revTPSS run on tetragonal Mn₃Ga, +3% uniaxial strain along [100] finished: theoretical band gap = 0.00 eV [experiment: unstrained Mn3Ga (tetragonal DO22, I4/mmm): band gap = 0 eV (a metal, no gap)]
RPBE run on W₃Ta in P2/m finished: theoretical band gap = 0.00 eV
GW (G0W0 from PBE) run on BeO in F-43m finished: theoretical band gap = 9.34 eV [experiment: BeO (wurtzite, P63mc): band gap = 10.6 eV]
RPBE run on ZrVP in Pnma, -1.5% biaxial strain in the (100) plane finished: theoretical band gap = 0.00 eV
PBEsol run on Cd₃ZnSe₂Te₂ in Cm, -3% uniaxial strain along [001] finished: theoretical band gap = 0.47 eV
LDA run on CsKAgInCl₆ in I4̄m2 finished: theoretical band gap = 0.62 eV
PBEsol run on HfVO4 in Cmmm, +2.25% uniaxial strain along [001], other dimensions held finished: theoretical band gap = 0.00 eV
PBE+D3(BJ) run on BiSbSeTe₂, nanosheet finished: theoretical band gap = 0.84 eV